We ran r2SCAN+U on CaFe3Ti4O12 (Im-3) (remark: the magnetic order is undecided) and found that its maximum atomic magnetic moment μ_max is 3.42 μ_B, its magnetisation μ0M is 0.67 T and its lowest energy among non-FM spin configurations, referenced to FM is 0.0 meV per magnetic atom. In the lab, it shows an ordered moment of 3.78 μB (for Fe, 1.5 K, neutron powder diffraction).
We ran r²SCAN on La2TaVO6 (#14) and found that its maximum atomic magnetic moment μ_max is 2.01 μ_B, its magnetisation μ0M is 0.18 T and its lowest energy among non-FM spin configurations, referenced to FM is 41 meV per magnetic atom.
When Sr21Gd2O24 (#10) is calculated with r²SCAN (remark: the magnetic order is undecided), the maximum atomic magnetic moment μ_max is 6.84 μ_B, the magnetisation μ0M is 0.20 T and the lowest energy among non-FM spin configurations, referenced to FM is 0.0 meV per magnetic atom.
We ran r²SCAN on Pt2RhO6 (P42/mnm) and found that its maximum atomic magnetic moment μ_max is 0.26 μ_B, its magnetisation μ0M is 0.00 T, its magnitude of the spin polarisation P at the Fermi energy is 0.00 % and its lowest energy among non-FM spin configurations, referenced to FM is -5 meV per magnetic atom.
We ran r²SCAN on Cr8Ni3Zn (#12) and found that its maximum atomic magnetic moment μ_max is 2.51 μ_B, its magnetisation μ0M is 0.00 T and its magnitude of the spin polarisation P at the Fermi energy is 13 %.
When MgFePd2 (I4/mmm) is calculated with r²SCAN, the maximum atomic magnetic moment μ_max is 3.39 μ_B, the magnetisation μ0M is 0.72 T, the magnitude of the spin polarisation P at the Fermi energy is 61 % and the lowest energy among non-FM spin configurations, referenced to FM is 29 meV per magnetic atom.
When Ni(HCO3)2 (P21/c) is calculated with r2SCAN+U, the maximum atomic magnetic moment μ_max is 1.72 μ_B, the magnetisation μ0M is 0.00 T and the lowest energy among non-FM spin configurations, referenced to FM is -1 meV per magnetic atom.
When MnCrHfO7 (#147) is calculated with r2SCAN+U+rVV10 (remark: the magnetic order is undecided), the maximum atomic magnetic moment μ_max is 2.61 μ_B, the magnetisation μ0M is 0.29 T and the lowest energy among non-FM spin configurations, referenced to FM is 0.0 meV per magnetic atom.